Computed values

r2SCAN run on Y3Ni6N in Cm finished: energy of formation = -0.56 eV per atom
r2SCAN run on CuIn2Si2N5 in Pnma finished: calculated least direct gap = 1.47 eV
r2SCAN run on BaY2TiO6 in Cmcm finished: density = 5.48 g/cm³, energy above competing phases = 92 meV/atom, cohesive energy = 6.75 eV/atom
r2SCAN run on YNbCo in P4/nmm (remark: the magnetic order is undecided) finished: largest atomic moment = 1.59 μB, magnetisation = 0.10 T, size of the spin polarisation at Fermi level = 1 %, lead of parallel spins over the best other order = 0.0 meV per magnetic atom
HSE06 run on Rb2Bi3Sc2TiOs3O18 in P3 finished: largest atomic moment = 1.35 μB, magnetisation = 0.00 T, lead of parallel spins over the best other order = -63.7 meV per magnetic atom
r2SCAN+DMFT at 600 K with a fixed double counting, paramagnetic run on Ti2Nb7MoTe12S4 in P-6m2, double counting: fixed, bands: r2scan, kelvin: 600 finished: paramagnet's gap by DMFT = 0.0 eV, paramagnet's largest lasting local moment along one axis by DMFT = 0.96 μB, largest instantaneous local moment along one axis by DMFT = 1.79 μB
r2SCAN+rVV10 run on Bi2ZnFeTe5 in Pm finished: volume = 31.6 Å³ per atom
r2SCAN run on Ta24Os5Au3 in C222 finished: shear modulus = 119 GPa, Young's modulus = 308 GPa
r2SCAN run on IrGe in Pnma finished: energy of formation = -0.34 eV per atom [observed: formation enthalpy = -66.2 kJ/mol (by direct synthesis calorimetry)]
r2SCAN run on CaCo2AlSi2 in Cmmm finished: net moment = 0.00 μB per atom
r2SCAN+rVV10 run on CaAuSb in P63/mmc, (10-11) surface finished: surface energy = 0.76 J/m²
r2SCAN+rVV10 run on CoGaSe3 in P3m1 finished: density = 5.98 g/cm³, energy above competing phases = 121 meV/atom, cohesive energy = 3.63 eV/atom, states at Fermi level = 0.47 per eV per atom